Computed values

[DFT (PBEsol)] RhCo(010) surface [Amm2], d_slab = 3.7 Å: magnetic moment = 1.35 μB/atom
[HSE03] monoclinic sodium nickel oxide(100) surface, d_slab = 10.0 Å: magnetic moment = 0.25 μB/atom
[WC] FeCo, (110) surface slab, approx. thickness 10 Å, Ru instead of the outermost Co: magnetic moment = 1.94 μB/atom
[DFT (r2SCAN)] TiCrS4 [P2/m], sheet, 2 layers: magnetic moment = 0.36 μB/atom
[DFT (PBEsol)] Fe3Co3NiPd2(10-10) surface [P31m], d_slab = 3.8 Å (remark: doubtful): magnetic moment = 1.72 μB/atom
[DFT (LDA)] bcc iron: magnetic moment = 2.16 μB/atom [experimental value: saturation moment per atom 2.219 μB (0 K)]
[BLYP] Fe2CoAl [P4/mmm], (110) surface, 5.8 Å film: magnetic moment = 1.54 μB/atom
[DFT (PBE)] Pd2Ni3(001) surface [C2/m], d_slab = 10.9 Å: magnetic moment = 0.58 μB/atom
[DFT (PBEsol)] cobalt(001) surface [Fd-3m], d_slab = 4.3 Å: magnetic moment = 1.77 μB/atom
[DFT (PBE)] CoNiCu [P3m1], (11-20) surface, 5.0 Å film: magnetic moment = 0.82 μB/atom
[DFT (r2SCAN)] CoCrSi2 [P21]: magnetic moment = 0.19 μB/atom
[DFT (PBEsol)] LiTbPb [F-43m]: magnetic moment = 1.96 μB/atom
[DFT (PBEsol)] Fe4Ni(110) surface [I4/m], d_slab = 13.3 Å: magnetic moment = 2.25 μB/atom
[DFT (LDA)] Ta2MoCo [Fm-3m]: magnetic moment = 0.21 μB/atom
[rev-vdW-DF2] CrNbSe4 [P2/m]: magnetic moment = 0.40 μB/atom
[DFT (PBEsol)] TiCrSb2(11-20) surface [P-3m1], d_slab = 8.1 Å: magnetic moment = 0.75 μB/atom
[DFT (r2SCAN)] L10 NiFe: magnetic moment = 1.74 μB/atom [experimental value: NiFe (alloy, Fm-3m): saturation moment per atom 1.64 μB (magnetic induction)]
[WC] vanadium dioxide [Pnma]: magnetic moment = 0.33 μB/atom
[DFT (PBE)] fcc nickel(111) surface, d_slab = 9.9 Å: magnetic moment = 0.64 μB/atom
[DFT (PBEsol)] Fe2CoNi2(110) surface [I4mm], d_slab = 3.5 Å: magnetic moment = 1.83 μB/atom
[DFT (LDA)] BiSbScFeO6 [R3]: magnetic moment = 0.50 μB/atom
[DFT (PBEsol)] Mg4Cr4P4BrCl3 [Imm2]: magnetic moment = 1.00 μB/atom
[DFT (PBE)] CoCu2, (0001) surface slab, parent-cubic {111} orientation, thickness of about 13 Å, with replacement of the outermost copper by magnesium: magnetic moment = 0.51 μB/atom
[rev-vdW-DF2] cobalt aluminide(10-10) surface [R-3m], d_slab = 6.2 Å: magnetic moment = 0.28 μB/atom
[DFT (PBE)] Fe3Ni5B4 [Pm]: magnetic moment = 0.56 μB/atom
[DFT (PBEsol)] FePbGeTaO6 [F-43m]: magnetic moment = 0.44 μB/atom
[WC] α-Sr2CrO4(001) surface [I4/mmm], d_slab = 19.1 Å: magnetic moment = 0.28 μB/atom
[DFT (PBEsol)] Co2Pd [P-3m1]: magnetic moment = 1.24 μB/atom
[PBE+rVV10L] silver, (0001) surface slab, approx. thickness 14 Å, Ti instead of the outermost Ag: magnetic moment = 0.31 μB/atom
[DFT (PBE)] TiFeSb4 [I422], (100) surface, 10.0 Å film: magnetic moment = 0.35 μB/atom
[DFT (PBEsol)] FeNiB2 [Amm2]: magnetic moment = 0.23 μB/atom
[DFT (LDA)] Cs2MoTlF6(110) surface [Fm-3m], d_slab = 13.5 Å: magnetic moment = 0.30 μB/atom